DFT results

intermetallic Y<sub>2</sub>ZnSn(010) surface (space group P2<sub>1</sub>/m), film 8.4 angstroms in thickness
functional: r2SCAN+rVV10
electronic DOS in a window of about ±0.2 eV centered on the Fermi energy: 0.864 states/eV per atom

W4STe7 (space group P3m1)
functional: DFT-HSE06
computed largest energy gap near the Fermi level: 0.473 eV
computed ε(lowest unoccupied) − ε(highest occupied): 0.473 eV

intermetallic FeCoNi<sub>2</sub>(11-20) surface (space group P-3m1), film 6.2 angstroms in thickness
functional: EV93
workfunction: 3.8 eV

intermetallic PdSn(110) surface (space group Pnma), film 8.3 angstroms in thickness
functional: DFT-r2SCAN
workfunction: 4.4 eV

Rh3Sn4, (100) film, about 12 Å thick
functional: HISS
workfunction: 4.3 eV

Cr4GeSe8 (space group R-3m)
functional: HSE12s
highest spin magnetic moment among all atomic sites: 3.249 Bohr magnetons

CsCrI<sub>3</sub> (cesium chromium iodide) (space group Pbcn)
functional: GAM
highest spin magnetic moment among all atomic sites: 3.823 Bohr magnetons
experiment: CsCrI3 (β, Pbcn): ordered moment 3.16 μB (for Cr, 1.2 K, neutron diffraction)

BaSr<sub>5</sub>O<sub>6</sub> (barium strontium oxide) (space group C2/m), (010) surface plane, film 11.0 angstroms in thickness
functional: DFT-PBEsol
valence band maximum below the vacuum level: 3.1 eV

Bi<sub>2</sub>S<sub>2</sub>Te (space group R-3m), atomically thin sheet, 1-layer
functional: HSE06+D3
valence band maximum below the vacuum level: 6.6 eV

InTeI (space group C2/m)
functional: vdW-DF-cx
computed largest energy gap near the Fermi level: 1.057 eV
computed ε(lowest unoccupied) − ε(highest occupied): 1.057 eV

Sr2Sb2Te (space group I4/mmm), (101) surface, 4.2 Å film
functional: DFT-HSE06
computed E<sub>g</sub>^dir: 0.938 eV

intermetallic Fe<sub>2</sub>Co<sub>2</sub>Al(10-11) surface (space group R-3m), film 9.9 angstroms in thickness
functional: DFT-r2SCAN
average nearest-neighbour interatomic distance: 2.356 angstrom
extent of the slab's atomic coordinates along the surface normal: 9.190 angstrom
shortest interatomic distance: 2.240 angstrom

intermetallic CaMg<sub>2</sub>LaAg<sub>4</sub> (space group R-3m), V<sub>La</sub><sup>0</sup>, relative to the pure elements, supercell of 32 atoms
functional: DFT-HSE06
remark: doubtful: it includes the strain energy of another functional's geometry
defect formation enthalpy ΔH<sub>f</sub>: 1.4 eV

Ga<sub>4</sub>Al<sub>2</sub>N<sub>3</sub>AsP<sub>2</sub> (space group R3)
functional: DFT-r2SCAN
mass density: 4.535 g/cm3
average nearest-neighbour interatomic distance: 2.074 angstrom
cell length a: 6.072 angstrom
unit-cell parameter c: 17.61 angstrom
average distance between P and its 4 nearest neighbours: 2.282 angstrom
average distance between As and its 4 nearest neighbours: 2.337 angstrom

Sr4PbS5 (space group I4/mmm), (100) surface, 4.2 Å film
functional: DFT-r2SCAN
valence band maximum below the vacuum level: 4.7 eV

IrB3 (space group P63/mmc), (11-20) surface, 5.8 Å film
functional: DFT-r2SCAN
workfunction: 5.5 eV

scheelite-type CaMoO4 (space group I41/a), Zr substituting for Ca, 1 in 4
functional: DD-PBE0
remark: doubtful: the result may have an error that comes from the set-up or the analysis
highest spin magnetic moment among all atomic sites: 0.516 Bohr magnetons

intermetallic Pd<sub>2</sub>Au<sub>7</sub> (space group P-31m)
functional: DFT-HSE06
electronic DOS in a window of about ±0.4 eV centered on the Fermi energy: 0.262 states/eV per atom

SrCuSeF(100) surface (space group P4/nmm), film 6.0 angstroms in thickness
functional: DFT-r2SCAN
valence band maximum below the vacuum level: 3.2 eV

KTaO<sub>3</sub> (potassium tantalum oxide) (space group R-3), (11-20) surface plane, film 5.4 angstroms in thickness
functional: TM
valence band maximum below the vacuum level: 5.8 eV

NaNiO<sub>2</sub> (sodium nickel oxide) (space group P2<sub>1</sub>/c)
functional: MACE-MPA-0 (machine-learned potential)
average volume per atom: 10 Å^3/atom
experiment: NaNiO2 (C2/m): volume 9.98 Å³/atom (diffraction)

MgTl2Cl4 (space group C2/m), (110) surface, 10.8 Å film
functional: WC
electron affinity (EA): 2.6 eV

Ge<sub>3</sub>Si<sub>2</sub>C (space group I-4m2)
functional: DFT-PBEsol
average volume per atom: 18 Å^3/atom

HfNb6MoN8 (space group Pmm2), Ta substituting for Nb (site 3 of 6), 1 in 12
functional: DFT-HSE06
energy of substitution: 0.1 eV

MgCdSSe (space group Pmc21), (010) surface, 21.5 Å film
functional: r2SCAN+D4
electron affinity (EA): 4.2 eV

intermetallic TaNb<sub>2</sub>Al (space group P4/mmm)
functional: PET-MAD-S 1.6 (machine-learned potential)
average volume per atom: 18 Å^3/atom

K<sub>2</sub>MnCl<sub>4</sub>Br<sub>2</sub>(101) surface (space group I4/mmm), film 22.6 angstroms in thickness
functional: PET-OMat-S (machine-learned potential)
surface energy γ: 0.0 J m-2

CuSbF<sub>6</sub> (space group Fm-3m), Bi<sub>Sb</sub>, 1 in every 4 substituted
functional: DFT-HSE06
electronic DOS in a window of about ±0.4 eV centered on the Fermi energy: 0.112 states/eV per atom
degree of spin polarisation around E<sub>F</sub>: -99.78 %
M<sub>tot</sub> per cell: 2 Bohr magnetons
highest spin magnetic moment among all atomic sites: 0.640 Bohr magnetons

Na<sub>3</sub>InP<sub>2</sub>O<sub>8</sub> (space group C2/m)
functional: DFT-HSE06
cell length a: 8.669 angstrom
b-axis lattice constant: 5.482 angstrom
unit-cell parameter c: 7.054 angstrom

CaMn<sub>4</sub>Ge<sub>6</sub> (calcium manganese germanide) (space group I-42m)
functional: DFT-PBEsol
cell length a: 6.325 angstrom
unit-cell parameter c: 8.705 angstrom
mass density: 6.632 g/cm3
average nearest-neighbour interatomic distance: 2.418 angstrom
shortest interatomic distance: 2.323 angstrom

Fe5AgGe2 (space group Pn-3m), far pair
functional: DFT-PBEsol
remark: doubtful
pair association energy (negative favors association): 0.517 eV

Y<sub>2</sub>CrMnO<sub>6</sub> (yttrium chromium manganese oxide) (space group P2<sub>1</sub>/c), (010) surface plane, film 5.6 angstroms in thickness
functional: DFT-r2SCAN
remark: not the ground state
highest spin magnetic moment among all atomic sites: 3.271 Bohr magnetons